Computed values

Compound & Symmetry & Case & Method & Remark & Result & expt. \\
\hline
cubic F6PdRb2 & Fm-3m, No. 225 & - & DFT-r2SCAN & - & frequency of the lowest Γ-point optical mode (negative values denote imaginary frequencies) 81.35 cm-1 & - \\
cubic AsBaNiO6Sr & F-43m, No. 216 & [001] axis strained uniaxially by +1% & PET-MAD-S 1.6 (machine-learned potential) & - & strain energy per atom 0.376 meV atom⁻¹; applied uniaxial stress (σ > 0 for tension) 0.753 GPa & - \\
monoclinic As2In5P3 & Cm, No. 8 & [001] axis strained uniaxially by -1.5% & PET-OMAD-S (machine-learned potential) & - & average volume per atom 26 Å³ per atom & - \\
NaLiTa2O6 & R3 & - & DFT-PBE & - & crystal density 6.932 g cm⁻³; average nearest-neighbour interatomic distance 2.001 angstrom; unit cell dimension a 5.398 angstrom; c 13.89 angstrom; mean distance d_avg of the 12 nearest atoms from the Na site 2.786 angstrom & - \\
alpha-Mg3Sb2 & - & - & PET-OMAD-S (machine-learned potential) & - & frequency of the lowest Γ-point optical mode (negative values denote imaginary frequencies) 75.02 cm-1 & - \\
RbH8InN4 & P4/n & - & SevenNet-l3i5+D3(BJ) (machine-learned potential) & - & C44 8.43 GPa; Voigt-Reuss-Hill Poisson ratio ν_VRH 0.269; longitudinal wave velocity of the polycrystalline aggregate 3.115 km s⁻¹; polycrystalline shear wave velocity 1.751 km s⁻¹; elastic-constant Debye temperature T_D 259.8 K & - \\
zinc-blende BeS & F-43m & -3% uniaxial strain along [001], other dimensions held & GW (G0W0@LDA) & - & calculated band gap 4.3 eV & unstrained BeS (F-43m): band gap = 5.5 eV \\
t-HfO2 & - & - & DFT (LDA) & doubtful: the k-points may have missed a band edge, or a crossing of bands & calculated band gap 4.5 eV & HfO2 (amorphous): band gap = 5.7 eV (electron energy loss spectroscopy) \\
hexagonal AgGeN4Sc2 & P-6m2, No. 187 & [0001], [11-20] shear strain component = +2.25% & revPBE & - & calculated band gap 0.0 eV & - \\
trigonal Bi2SbTe3 & P3m1, No. 156 & +2% (0001) biaxial strain, out-of-plane dimension fixed & PBE+D3(BJ) & doubtful: the gap is so narrow that the bands may be crossed or inverted & calculated band gap 0.1 eV & - \\
rhombohedral LaRbS2 & R-3m, No. 166 & +1.6% [0001] uniaxial strain, lateral dimensions fixed & HSE06@PBE & - & calculated band gap 3.6 eV & LaRbS2 (R-3m): band gap = 3.84 eV (doped, band edge in photoluminescence excitation) \\
rhombohedral Ag3Mg2Zn & R-3m, No. 166 & in the unit cell of Mg2Cu3Zn & DFT (LDA) & - & mean density of states in a window of roughly ±0.2 eV centred on E_F 0.352 states/eV per atom & - \\
SiGe7 & P3m1 & -4.5% uniaxial strain along [0001] & Tersoff (force field) & - & average volume per atom 22 Å³ per atom & - \\
trigonal Al2As2GaP & P3m1, No. 156 & P = 4.5 GPa & DFT-PBE & - & calculated minimum direct band gap 1.721 eV & - \\
LiCuS & P63/mmc & +3% biaxial strain in the (0001) plane, other dimensions held & PBE+D3 & - & electron effective mass m* 0.14 mₑ & - \\
tetragonal C2GeSi3 & I-4m2, No. 119 & [110] axis strained uniaxially by -1.6% & DFT-PBEsol & - & average volume per atom 13 Å³ per atom & - \\
L12 NbRu3 & Pm-3m & - & MACE-MPA-0 (machine-learned potential) & - & longitudinal wave velocity of the polycrystalline aggregate 5.893 km s⁻¹; polycrystalline shear wave velocity 3.002 km s⁻¹; elastic-constant Debye temperature T_D 405.4 K & - \\
orthorhombic HfSe8Ti3 & Cmmm, No. 65 & in the unit cell of HfZr3Se8 & vdW-DF2 & doubtful & mean density of states in a window of roughly ±0.4 eV centred on E_F 0.657 states/eV per atom; spin polarisation in the vicinity of the Fermi level 55.30 % & - \\
S4SbSnY & - & two-dimensional crystal, in the unit cell of ScSnSbS4 & HSEsol & - & calculated band gap 1.4 eV & - \\
tetragonal AsBaNi2P & P4mm, No. 99 & [110] axis strained uniaxially by -1.6% & MACE-MPA-0 (machine-learned potential) & - & average volume per atom 19 Å³ per atom & - \\
trigonal CdSe2Zn & P3m1, No. 156 & in the unit cell of CdZnS2 & DFT-PBEsol & - & calculated band gap 0.8 eV & unstrained CdSe2Zn (alloy, F-43m): band gap = 2.1 eV (experimental value quoted from Adachi's 2009 compilation) \\
trigonal Co2RhRu & P3m1, No. 156 & -1.5% isotropic strain within the (0001) plane & DFT (LDA) & - & mean density of states in a window of roughly ±0.2 eV centred on E_F 1.077 states/eV per atom; mean Fermi speed 3.679 10⁵ m/s; spin polarisation in the vicinity of the Fermi level 2.93 %; maximum local spin moment 1.458 Bohr magnetons; strain energy per atom 11.01 meV atom⁻¹; ⟨σ_∥⟩ (tension positive) -10.50 GPa & - \\
CdZn5O6 & R3 & - & SevenNet-0 (machine-learned potential) & - & average volume per atom 13 Å³ per atom & - \\
trigonal CPbSiSn & P3m1, No. 156 & - & PET-MAD-S 1.6 (machine-learned potential) & - & average volume per atom 22 Å³ per atom & - \\